DFT results

Within r²SCAN, against HSE06's band edges, H in an interstitial position in CaPo (P63/mmc) is found to have a position of the defect's donor level below E_CBM of 1.33 eV, a deepest defect transition level, from the nearer of the VBM and CBM of 0.84 eV, an acceptor level position above Ev of 0.84 eV and a formation energy of H_i⁺ at the VBM of 1.28 eV.
Within r2SCAN, BaCeO2(O2) (P42/mmc) is found to have a density ρ of 6.11 g/cc, an energy above the lowest-energy combination of other phases of 54 meV atom⁻¹ and a cohesion energy of 5.74 eV/atom.
YCo2Al3Si2O12 (I41/acd) was studied in r²SCAN+U, where its density ρ equals 4.47 g/cc and its energy above the lowest-energy combination of other phases equals 40 meV atom⁻¹.
Within r²SCAN+rVV10, the (0001) CdI2-type GeI2 surface (P-3m1) is found to have an E_vac − E_VBM of 5.99 eV.
the (111) Ba2RhTaO6 surface (Fm-3m) was studied in r2SCAN, where its r²SCAN adsorption energy E_ads of molecularly adsorbed CH4 equals -0.13 eV.
MnPd14PtS16 (C2) was studied in r2SCAN, where its V/N equals 17.5 Å^3/atom.
Within r2SCAN, the (112) MnMoO4 surface (Cmcm) is found to have a surface formation energy of 0.45 J/m^2.
Na3Zn2AuO3 (P-62m) was studied in r²SCAN+rVV10, where its density ρ equals 4.50 g/cc, its energy above the lowest-energy combination of other phases equals 556 meV atom⁻¹ and its cohesion energy equals 2.91 eV/atom.
RuZnSn (Cmcm) was studied in r2SCAN, where its V/N equals 16.1 Å^3/atom.
Cs3CaSn2Br9 (Pnma) was studied in r²SCAN+rVV10, where its density ρ equals 4.33 g/cc, its energy above the lowest-energy combination of other phases equals 1 meV atom⁻¹ and its cohesion energy equals 3.31 eV/atom.
Sc6Ga2N (Fm-3m) was studied in r2SCAN, where its equilibrium crystal shape (ECS) elongation equals 1, its particle flatness (Wulff model) equals 1, its surface area fraction of the dominant form on the equilibrium crystal shape equals 43 %, its area-averaged γ of the equilibrium crystal shape (ECS) equals 1.31 J/m^2, its formation energy of a 5 nm nanoparticle equals -0.637 eV/atom and its sphericity of the Wulff shape equals 0.95.
AgIn3As2Se2 (P-4m2) was studied in HSEsol, where its net spin moment equals 0.00 μB per atom.
MgIn10Se10S6 (R3m) was studied in r2SCAN, where its net spin moment equals 0.00 μB per atom.
As measured, Sr2PbO4 (Pbam) has a volume of 15.47 Å³/atom (diffraction). Sr2PbO4 (Pbam) was studied in PBEsol, where its V/N equals 15.5 Å^3/atom.
Within r2SCAN, Nb3Au (P4/nmm) is found to have a K0 of 182 GPa.
the (101) MgGa2SiN4 surface (I-42m) was studied in r²SCAN+rVV10, where its surface formation energy equals 2.82 J/m^2.